DFT results

TaGeSi (Fdd2, no. 43) by PBEsol => average volume per atom 15.2 Å^3/atom
SrCeO3 (P3m1) by PBE => bulk elastic modulus 100 GPa; vs experimental value: SrCeO3 (GdFeO3-type perovskite, Pnma): bulk modulus = 110 GPa (isothermal, from high-pressure compression)
MnCdB4H16 (Cmm2, no. 35), lattice fixed to that of MgCdB4H16 by WC => maximum atom-resolved spin moment 4.350 μB
Cd2Re2O7 (Fd-3m) by PBE (remark: doubtful: it includes the strain energy of another functional's geometry) => formation energy from the elements -1.29 eV per atom
infinite-layer CaCoO2 (P4/mmm, no. 123) by MACE-MPA-0 (machine-learned potential) => average volume per atom 12.3 Å^3/atom
Ga3AlN4 (Amm2, no. 38), uniaxially strained by +2% along [010] by GW (G₀W₀@PBE) => calculated electronic band gap 3.26 eV; vs experimental value: Ga3AlN4 (alloy, P63mc): band gap = 3.95 eV (film, 106 nm, 300 K, spectroscopic ellipsometry)
gallium(III) antimonide by PBEsol+D3 => average volume per atom 28.6 Å^3/atom
BiTaO4 (Cmc21), +1.5% uniaxial strain along [100] by HSE06@PBE => calculated electronic band gap 4.06 eV; vs experimental value: unstrained BiTaO4 (P-1): band gap = 3.06 eV (powder, UV-vis diffuse reflectance)
CdZnTe2 (P3m1, no. 156) by PET-OMAD-S (machine-learned potential) => elastic stiffness constant C44 14.88 GPa
CdInAlO4 (R3m, no. 160) by LDA => average volume per atom 12.0 Å^3/atom
diniobium pentoxide (P21/m, no. 11), uniaxially strained by -1.2% along [100] by HSE06@PBE => calculated minimum direct band gap 4.811 eV; vs experimental value: unstrained Nb2O5 (orthorhombic, Pbam): band gap = 3.5 eV
Ni4O5 (Cmcm, no. 63) by MACE-MPA-0 (machine-learned potential) (remark: without LO-TO splitting) => highest optical phonon frequency at Γ 472 cm^-1
ZrSn3S4Se4 (P3m1, no. 156), under biaxial strain of +2.4% in the (0001) plane by PBE+D3(BJ) => out-of-plane strain ε⊥ for the (0001) orientation -1.813 %
AlN (Fm-3m), at 10 GPa by MEAM (force field) => average volume per atom 8.3 Å^3/atom; vs experimental value: AlN (P63mc) at ambient pressure: volume = 10.43 Å³/atom (diffraction)
Ga2NAs (P-4m2) by PBE => bulk elastic modulus 93 GPa
Hf2N (P42/mnm), at 8 GPa by MACE-MPA-0 (machine-learned potential) => average volume per atom 15.0 Å^3/atom
La3Al (Pm-3m, no. 221) by r2SCAN+D3(BJ) => average volume per atom 30.2 Å^3/atom
Co2Ni5Al7 (P2/m, no. 10), biaxially strained by +2.4% in the (010) plane, cell otherwise fixed by MEAM (force field) => E_strain 14.05 meV/atom, average in-plane stress (tensile positive) 7.358 GPa
BiSbTe3, two-dimensional crystal, isotropic in-plane strain of +0.75% by HSE06@PBE => calculated minimum direct band gap 1.398 eV
Nb5Te4 (I4/m) by r2SCAN => formation energy from the elements -0.45 eV per atom
PtFeNi6 (Fm-3m), +1.5% biaxial strain in the (001) plane by PET-OMat-S (machine-learned potential) => E_strain 3.765 meV/atom, average in-plane stress (tensile positive) 3.351 GPa
InGaBi2 (P3m1, no. 156) by PBEsol => lattice constant a 4.601 Å, lattice parameter c 7.594 Å, mass density 7.185 g/cc, average nearest-neighbor distance ⟨dNN⟩ 2.790 Å
CaMg2Sb2 (P-3m1), -1.5% biaxial strain in the (0001) plane by LDA => calculated minimum direct band gap 1.673 eV
rock-salt lead monotelluride (Fm-3m, no. 225), uniaxially strained by +1% along [001] by PBE (remark: doubtful) => average high-frequency dielectric constant 26.02, orientationally averaged refractive index in the long-wavelength limit 5.101; vs experimental value: unstrained PbTe (Fm-3m): electronic permittivity = 32.8, refractive index = 5.48 (at 18520 nm)
InGaAl5As7 (Cm, no. 8), uniaxially strained by -1% along [010] by PBE => calculated electronic band gap 1.02 eV
Pb2NbSnO6 (P4/mmm, no. 123) by BLYP => average volume per atom 15.0 Å^3/atom
PtCu3Al4 (P4/mmm), +3% biaxial strain in the (001) plane, other dimensions held by PBE => DOS within ~0.2 eV of EF 0.261 states/eV per atom
HfPtS4 (P2/m) by PBE+D3(BJ) => calculated electronic band gap 0.68 eV
CuSe (P42/mmc) by PET-OMAD-S (machine-learned potential) (remark: without LO-TO splitting) => highest optical phonon frequency at Γ 244 cm^-1; vs experimental value: CuSe (hexagonal CuSe, P63/mmc): highest zone-centre phonon = 262 cm⁻¹ (powder, micro-Raman spectroscopy)
Ruddlesden-Popper Sr2HfO4 (I4/mmm, no. 139) by PBEsol => calculated electronic band gap 3.61 eV
Ba2TiRuO6 (Pmm2, no. 25) by PBEsol => formation energy from the elements -2.55 eV per atom
CuInPCl (P-6m2, no. 187) by PBE => formation energy from the elements 0.08 eV per atom